DFT results

Task: estimate the SCAN result for wurtzite Si₀.₅Ge₀.₅ (+3% biaxial strain parallel to (0001)) (remark: doubtful: the gap is so narrow that the bands may be inverted).
Answer: hole effective mass (harmonic mean over directions) 0.164 m_e

Task: estimate the LDA result for CsCl-type CoAl (remark: without LO-TO splitting).
Answer: maximum zone-center phonon frequency (no LO-TO splitting) 347 1/cm

Task: estimate the GGA-PBE result for rhombohedral ordered Ga₀.₇₅Al₀.₂₅P (R3m).
Answer: CBM effective mass 0.42 m_e

Task: estimate the r²SCAN result for orthorhombic Fe₃Pt₄Ni₅ (Pmmm).
Answer: net magnetization 1.29 μB/atom

Q: What does SevenNet-0 (machine-learned potential) give for hexagonal BaScBO₃F₂ (P6̄2c) (remark: without LO-TO splitting)?
A: The maximum zone-center phonon frequency (no LO-TO splitting) is 1227 1/cm.

Task: estimate the GGA-PBEsol result for monoclinic NbAs₂ (C2/m) (relaxed from C2).
Answer: mass per unit volume 7.594 g/cc, mean distance to the closest neighbouring atom 2.597 Å, a-axis lattice constant 9.334 Å, b 3.361 Å, c-axis length 7.770 Å and interaxial angle β in the conventional cell 119.4 degrees
Measurements on NbAs2 (C2/m) find a density of 7.41 g/cm³ (monoclinic) and a = 9.356, b = 3.383, c = 7.797 Å (powder X-ray diffraction, on the paper's own axes).

Q: What does GGA-PBE give for CsOs2O6 (Fd-3m) (+2% uniaxial strain along [001])?
A: The mass per unit volume is 7.386 g/cc, the mean distance to the closest neighbouring atom is 2.073 Å, the smallest first-neighbour distance of cesium is 3.186 Å, the distance from Cs to its farthest first-shell neighbor is 3.267 Å and the ⟨ε⊥⟩ is -0.534 %.

Task: estimate the PBE+D3(BJ) result for trigonal CuSbCl₂I₂ (P3m1) (under 2 GPa).
Answer: V/N 26.1 Å^3/atom

Task: estimate the PBEsol+D3(BJ) result for cubic CeB₆ (Pm3̄m) (under uniaxial strain of +1% in the [111] direction).
Answer: net magnetization 0.09 μB/atom

Q: What does GGA-PBE give for trigonal TaSi₇C₈ (P3m1)?
A: The V/N is 11.0 Å^3/atom.

Q: What does GGA-PBEsol give for a sheet of AlNbAs2Br2 (+0.8% biaxial strain in its plane)?
A: The mean distance to the closest neighbouring atom is 2.526 Å, the vertical height h between the lowest and highest atoms is 3.310 Å, the smallest first-neighbour distance of bromine is 2.622 Å and the distance from Br to its farthest first-shell neighbor is 2.829 Å.

Q: What does HSE06@PBE give for monoclinic ordered KTa₀.₅Nb₀.₅O₃ (Pm)?
A: The calculated direct band gap is 4.122 eV.

Q: What does GGA-PBE give for cubic CaTiO₃ (relaxed from Cmmm)?
A: The heat of formation is -3.09 eV atom⁻¹.
When CaTiO3 (Pnma) is measured, the formation enthalpy is -1660.6 kJ/mol (298 K).

Task: estimate the r²SCAN result for rhombohedral Li₃Ag₃Sn₂ (R3m) (under uniaxial strain of +1% in the [11̄00] direction).
Answer: near-Fermi-level density of states (DOS, window half-width ≈ 0.2 eV) 0.246 states/eV per atom, strain energy per atom -0.494 meV per atom and applied uniaxial stress (σ > 0 for tension) -0.221 GPa

Task: estimate the PBE+rVV10L result for hexagonal MgGa₂SiO₆ (P6̄m2) (under 3 GPa).
Answer: V/N 10.1 Å^3/atom

Task: estimate the LDA result for trigonal HfSnO₄ (P3̄m1).
Answer: V/N 12.9 Å^3/atom

Task: estimate the GGA-PBE result for Lu2RhCoC2 (Pmmm).
Answer: heat of formation -0.40 eV atom⁻¹

Task: estimate the GGA-PBEsol result for L12 ScGa₃ (Pm3̄m).
Answer: near-Fermi-level density of states (DOS, window half-width ≈ 0.2 eV) 0.412 states/eV per atom

Q: What does PBE0 give for orthorhombic ordered Ba₀.₅Sr₀.₅TiO₃ (Amm2)?
A: The calculated bandgap energy is 4.02 eV.
Experiment gives Ba0.5Sr0.5TiO3 (alloy, Pm-3m) an optical gap of 3.05 eV (film, spin-coated at 5500 rpm on Si, annealed at 850 C, Tauc plot from reflectance).

Task: estimate the LDA result for tetragonal ordered FeNi₂Ge₀.₅Si₀.₅ (P4/mmm).
Answer: near-Fermi-level density of states (DOS, window half-width ≈ 0.2 eV) 1.192 states/eV per atom, spin polarisation in the vicinity of the Fermi level -58.31 % and largest local spin magnetic moment μ_spin 2.087 μ_B

Q: What does SevenNet-l3i5 (machine-learned potential) give for orthorhombic Pt₃PdSi₄ (Pmc2₁) (under uniaxial strain of -1% in the [100] direction)?
A: The V/N is 15.3 Å^3/atom.

Task: estimate the GGA-PBEsol result for trigonal Sn₂Ge₅Pb (P3m1).
Answer: V/N 27.8 Å^3/atom

Task: estimate the bond-order (force field) result for tetragonal ordered Cd₀.₅Zn₀.₅Te (P4̄m2) (ε = -1.5% along [100], all other strain components zero) (remark: without LO-TO splitting).
Answer: maximum zone-center phonon frequency (no LO-TO splitting) 241 1/cm

Q: What does GGA-PBE give for orthorhombic BiSbO₄ (Cmmm) (remark: without LO-TO splitting)?
A: The maximum zone-center phonon frequency (no LO-TO splitting) is 654 1/cm.
As measured, BiSbO4 (C2/c) has a highest zone-centre phonon of 783 cm⁻¹ (powder, Raman).

Q: What does PBE+U give for tetragonal Mg₉GdPb₄ (I4/mcm)?
A: The a-axis lattice constant is 9.876 Å and the c-axis length is 15.09 Å.

Q: What does GGA-PBEsol give for hexagonal Sc₂LuAlO₆ (P6̄m2)?
A: The V/N is 11.9 Å^3/atom.

Task: estimate the GGA-PBEsol result for cubic PdSe (Fm3̄m).
Answer: near-Fermi-level density of states (DOS, window half-width ≈ 0.2 eV) 0.566 states/eV per atom, Fermi-surface average of vF 9.554 10⁵ m/s and energy relative to the P42/m phase 92.36 meV per atom

Q: What does r²SCAN give for tetrataenite (NiFe) (under 15 GPa)?
A: The net magnetization is 1.72 μB/atom.
In experiments on Fe0.5Ni0.5 (alloy, Fm-3m) at ambient pressure, the saturation moment per atom is 1.65 μB (magnetisation).

Task: estimate the LDA result for hexagonal MgAuGa (P6̄2m) (+2% biaxial strain parallel to (112̄0)).
Answer: near-Fermi-level density of states (DOS, window half-width ≈ 0.2 eV) 0.322 states/eV per atom

Task: estimate the GGA-PBEsol result for Ge6SSe2Te3 (C2/m).
Answer: mean Ge-site bond distance (CN = 6) 2.851 Å

Q: What does GGA-PBEsol give for ZnBi2GeO6 (R3)?
A: The V/N is 12.2 Å^3/atom.

Q: What does HSE06@PBE give for cubic Be₂C (Fm3̄m) (under uniaxial strain of -2.25% in the [111] direction)?
A: The calculated bandgap energy is 1.87 eV.